According to PBE, ZnGeN2 (R-3m) (remark: doubtful) has a unit-cell edge length c of 15.28 angstrom.
Experimentally, unstrained MnCO3 (rhodochrosite, R-3c) has a = 4.74, c = 15.54 Å. Experimentally, unstrained MnCO3 (rhombohedral, R-3c) has a density of 3.7 g/cm³ (single crystal). At the r2SCAN level, calcite-type MnCO3 (+1% biaxial strain in the (10-10) plane) shows a unit-cell edge length c of 15.67 angstrom, a ρ of 3.696 g cm⁻³, a nearest-neighbor distance averaged over all atoms of 1.471 angstrom, a d_min(O–first shell) of 1.292 angstrom, a largest O–ligand distance in the first coordination shell of 1.293 angstrom and a strain perpendicular to the (10-10) plane of -0.808 %.
According to r2SCAN, Ru2Ni (P4/nmm) (+1% biaxial strain in the (100) plane) has a unit-cell edge length c of 10.90 angstrom, a ρ of 11.27 g cm⁻³, a nearest-neighbor distance averaged over all atoms of 2.568 angstrom, a d_min(Ni–first shell) of 2.491 angstrom, a largest Ni–ligand distance in the first coordination shell of 2.676 angstrom and a strain perpendicular to the (100) plane of -0.598 %.
According to PBE, ZrTaN2 (P-6m2) (-0.75% uniaxial strain along [11-20]) has a unit-cell edge length c of 5.593 angstrom, a ρ of 11.03 g cm⁻³, a nearest-neighbor distance averaged over all atoms of 2.227 angstrom, a d_min(Zr–first shell) of 2.293 angstrom, a largest Zr–ligand distance in the first coordination shell of 2.299 angstrom and an average transverse strain of 0.177 %.
At the PBEsol level, MoWO6 (P4mm) (-1.5% uniaxial strain along [100]) shows a unit-cell edge length c of 4.003 angstrom, a ρ of 5.628 g cm⁻³, a nearest-neighbor distance averaged over all atoms of 1.802 angstrom, a largest O–ligand distance in the first coordination shell of 1.891 angstrom and an average transverse strain of 0.556 %.
According to PBE, AuInS2 (P3m1) (remark: doubtful) has a unit-cell edge length c of 7.031 angstrom.
When PbTiO3 (P4mm) is measured, a = 3.904, c = 4.157 Å (295 K, experimental ambient value quoted from Joseph et al.). At the r2SCAN level, tetragonal PbTiO3 (remark: doubtful) shows a unit-cell edge length c of 4.485 angstrom.
At the PBE level, Sr2In2AlPb (P3m1) (+2.4% uniaxial strain along [1-100]) (remark: doubtful) shows a unit-cell edge length c of 8.414 angstrom.
At the PBE level, SrCaCu2Se4 (P4/mmm) (-0.75% biaxial strain in the (100) plane) shows a unit-cell edge length c of 8.100 angstrom, a ρ of 4.895 g cm⁻³, a nearest-neighbor distance averaged over all atoms of 2.634 angstrom, a d_min(Ca–first shell) of 3.104 angstrom, a largest Ca–ligand distance in the first coordination shell of 3.133 angstrom and a strain perpendicular to the (100) plane of 0.410 %.
At the PBEsol level, Lu2AsPO8 (I-4m2) (+0.8% biaxial strain in the (100) plane) shows a unit-cell edge length c of 6.102 angstrom, a ρ of 6.761 g cm⁻³, a nearest-neighbor distance averaged over all atoms of 1.729 angstrom, a d_min(Lu–first shell) of 2.176 angstrom, a largest Lu–ligand distance in the first coordination shell of 2.397 angstrom and a strain perpendicular to the (100) plane of -0.420 %.
At the PBE level, WCrO6 (P4mm) (remark: doubtful) shows a unit-cell edge length c of 4.342 angstrom.
At the PBEsol level, Cu2ZnO4 (I41/amd) (-1% biaxial strain in the (100) plane) shows a unit-cell edge length c of 10.29 angstrom, a ρ of 5.669 g cm⁻³, a nearest-neighbor distance averaged over all atoms of 1.853 angstrom, a d_min(Cu–first shell) of 1.833 angstrom, a largest Cu–ligand distance in the first coordination shell of 1.837 angstrom and a strain perpendicular to the (100) plane of 0.528 %.
According to PBE, K2TaNbO6 (P4mm) (-1.5% uniaxial strain along [100]) has a unit-cell edge length c of 8.309 angstrom, a ρ of 5.642 g cm⁻³, a nearest-neighbor distance averaged over all atoms of 2.107 angstrom, a d_min(O–first shell) of 1.864 angstrom, a largest O–ligand distance in the first coordination shell of 2.015 angstrom and an average transverse strain of 0.602 %.
Experimentally, unstrained Na2Si2O5 (phase not stated) has a density of 2.496 g/cm³. According to PBE, Na2Si2O5 (P4/mmm) (-0.5% biaxial strain in the (100) plane) has a unit-cell edge length c of 7.532 angstrom, a ρ of 3.386 g cm⁻³, a nearest-neighbor distance averaged over all atoms of 1.885 angstrom, a d_min(O–first shell) of 1.695 angstrom, a largest O–ligand distance in the first coordination shell of 1.761 angstrom and a strain perpendicular to the (100) plane of 0.724 %.
At the PBE level, BaFeCoAs2 (I-4m2) (-2.4% biaxial strain in the (100) plane) shows a unit-cell edge length c of 12.60 angstrom, a ρ of 6.955 g cm⁻³, a nearest-neighbor distance averaged over all atoms of 2.508 angstrom, a d_min(As–first shell) of 2.296 angstrom, a largest As–ligand distance in the first coordination shell of 2.331 angstrom and a strain perpendicular to the (100) plane of 1.531 %.
According to PBE, SnSi4 (R-3m) (-1.2% biaxial strain in the (10-10) plane) has a unit-cell edge length c of 48.99 angstrom, a ρ of 3.361 g cm⁻³, a nearest-neighbor distance averaged over all atoms of 2.393 angstrom, a d_min(Sn–first shell) of 2.521 angstrom, a largest Sn–ligand distance in the first coordination shell of 2.596 angstrom and a strain perpendicular to the (10-10) plane of 0.654 %.